When Sc₂HfCu (P4/mmm) (+0.5% strain applied along the [001] axis) is calculated with HSE, the DOS within ~0.2 eV of EF is 0.901 states/eV per atom, the mean Fermi velocity ⟨vF⟩ is 3.023 10⁵ m/s, the strain energy is 0.223 meV/atom and the σ (uniaxial, tension positive) is 0.522 GPa. When TaSnSSe₃ (P3m1) is calculated with r2SCAN-L, the DOS within ~0.2 eV of EF is 0.603 states/eV per atom. We ran r²SCAN on SrPdAs (Cmcm) and found that its lattice parameter along the a axis is 4.290 Å, its length of lattice vector b is 7.400 Å, its c lattice constant is 8.968 Å, its crystal density is 6.275 g cm⁻³, its average distance from each atom to its closest neighbor is 2.758 Å and its mean As–neighbor distance (3 nearest neighbors) is 2.472 Å. We ran r2SCAN+rVV10 on NbAs (I4₁md) (biaxially strained by +1% in the (110) plane) and found that its mean atomic volume is 17.9 Å³/atom. In the lab, unstrained NbAs (I41md) shows a volume of 17.39 Å³/atom (diffraction). When Sn₂Ge₃C₅Si₂ (P1) is calculated with r²SCAN, the formation energy per atom is 0.61 eV/atom. When HfW5Ga2 (P-4m2) is calculated with LDA, the computed bandgap energy is 0.00 eV. We ran r²SCAN on Sr₂ZnO₃ (Pnma) and found that its εs is 13.2. When GaAl2BN4 (R3m) is calculated with GGA-PBEsol (remark: without LO-TO splitting), the highest Γ-point phonon frequency is 1097 1/cm.